{"formula": "orthorhombic MnRuZn₃Sn₂", "sg": "Pnma", "xc": "PBE", "V/N [Å³ per atom]": 17}
{"formula": "trigonal Au₃In", "sg": "P3̄m1", "xc": "PBEsol", "density of states within about 0.2 eV of the Fermi energy [states/eV per atom]": 0.353}
{"formula": "hexagonal LaAlO₃", "sg": "P6₃/mmc", "xc": "LDA", "remark": "doubtful: it includes the strain energy of another functional's geometry", "energy relative to the I4/mcm phase [meV/atom]": 307.8}
{"formula": "tetragonal Sr₂ZrRuO₆", "sg": "I4/m", "case": "+4.5% (001) biaxial strain", "xc": "MACE-MPA-0 (machine-learned potential)", "elastic strain energy [meV/atom]": 41.74, "avg. in-plane stress (+ = tension) [GPa]": 10.52}
{"formula": "fcc Ni", "case": "[110] axis strained uniaxially by -1.5%", "measured": "unstrained Ni (fcc, Fm-3m): saturation moment per atom 0.606 μB (0 K)", "xc": "r2SCAN", "net spin moment [μB/atom]": 0.7}
{"formula": "gamma-MoC", "sg": "P6̄m2", "xc": "r2SCAN", "density of states within about 0.2 eV of the Fermi energy [states/eV per atom]": 0.199, "mean Fermi velocity ⟨v_F⟩ [10⁵ m/s]": 5.772}
{"formula": "CoBr2", "case": "sheet", "xc": "rSCAN", "VBM depth below vacuum [eV]": 6.6}
{"formula": "hexagonal WMoS₄", "sg": "P6̄m2", "case": "ε = +2% along [11̄00], all other strain components zero", "measured": "unstrained WMoS4 (alloy, P63/mmc): smallest direct gap 1.85 eV (photoluminescence)", "xc": "PBE0@PBE", "calculated E_g^dir [eV]": 2.796}
{"formula": "monoclinic TaVRe₂", "sg": "P2/m", "xc": "PET-MAD-S 1.6 (machine-learned potential)", "ΔE_f [eV/atom]": -0.3}
{"formula": "monoclinic Fe₉CoPtPd", "sg": "Pm", "case": "ε = +1.6% along [001], all other strain components zero", "xc": "PBEsol", "net spin moment [μB/atom]": 2.2}
{"formula": "HfTi3Se5O3", "sg": "Pmm2", "xc": "PBEsol", "maximum first-shell Hf–neighbour separation r_max [angstrom]": 2.027}
{"formula": "hexagonal IrCu", "sg": "P6̄m2", "xc": "PBE", "bulk modulus B_0 [GPa]": 233}
{"formula": "monoclinic La₄CuAlO₈", "sg": "C2/m", "case": "+2.4% (010) biaxial strain", "xc": "PBEsol", "remark": "doubtful", "harmonic mean of the directional hole effective masses [m_0]": 2.536}
{"formula": "orthorhombic Ta₂W₂C₃N", "sg": "Fmm2", "xc": "LDA", "density of states within about 0.2 eV of the Fermi energy [states/eV per atom]": 0.383}
{"formula": "monoclinic HfTi₃O₈", "sg": "Cm", "case": "+3.6% biaxial strain in (001), no Poisson relaxation", "xc": "MACE-MPA-0 (machine-learned potential)", "remark": "doubtful", "elastic strain energy [meV/atom]": 33.73, "avg. in-plane stress (+ = tension) [GPa]": 10.20}
{"formula": "monoclinic Fe₂CoPd", "sg": "P2/m", "xc": "PBE", "V/N [Å³ per atom]": 13}
{"formula": "hexagonal TaMoTe₄", "sg": "P6̄m2", "xc": "LDA+SOC", "density of states within about 0.2 eV of the Fermi energy [states/eV per atom]": 0.493}
{"formula": "orthorhombic HInO₂", "sg": "Pmn2₁", "case": "10 GPa", "measured": "HInO2 (Pmn21): a = 3.27, b = 4.56, c = 5.26 Å (diffraction, on the paper's own axes); HInO2 (Pmn21) at ambient pressure: density 6.25 g/cm³ (X-ray density)", "xc": "PBE", "a-axis lattice constant [angstrom]": 3.266, "b-axis length [angstrom]": 4.511, "lattice constant c [angstrom]": 5.258, "volumetric mass density [g/cm^3]": 6.336, "mean nearest-neighbor separation [angstrom]": 1.420, "mean distance between the indium site and the 6 closest atoms [angstrom]": 2.173}
{"formula": "L10 NiFe", "sg": "P4/mmm", "case": "Cmmm starting structure", "xc": "LDA", "remark": "doubtful: it includes the strain energy of another functional's geometry", "energy relative to the P4/mmm phase [meV/atom]": 0.37}
{"formula": "RuCo11", "sg": "Pmm2", "case": "-3% biaxial strain in the (001) plane", "xc": "PW91", "density of states within about 0.4 eV of the Fermi energy [states/eV per atom]": 1.181, "spin polarization around the Fermi energy [%]": -22.90, "largest local magnetic moment (spin contribution) [μB]": 1.576}
{"formula": "Li2BiNbO6", "sg": "Amm2", "case": "+1.5% uniaxial strain along [010]", "xc": "LAK", "harmonic mean of the directional hole effective masses [m_0]": 3.167}
{"formula": "tetragonal LaYAl₂O₆", "sg": "P4/mmm", "xc": "MACE-MPA-0 (machine-learned potential)", "bulk modulus B_0 [GPa]": 194}
{"formula": "ZrSnSe₄", "case": "two-dimensional (2D) nanosheet, in-plane ε_xx = ε_yy = -1.6%", "xc": "PBE+SOC", "density of states within about 0.2 eV of the Fermi energy [states/eV per atom]": 0.191}
{"formula": "W2Mo", "sg": "P-3m1", "case": "-1.5% biaxial strain in the (0001) plane", "xc": "PBEsol", "remark": "without LO-TO splitting", "top zone-centre optical mode [cm^-1]": 243}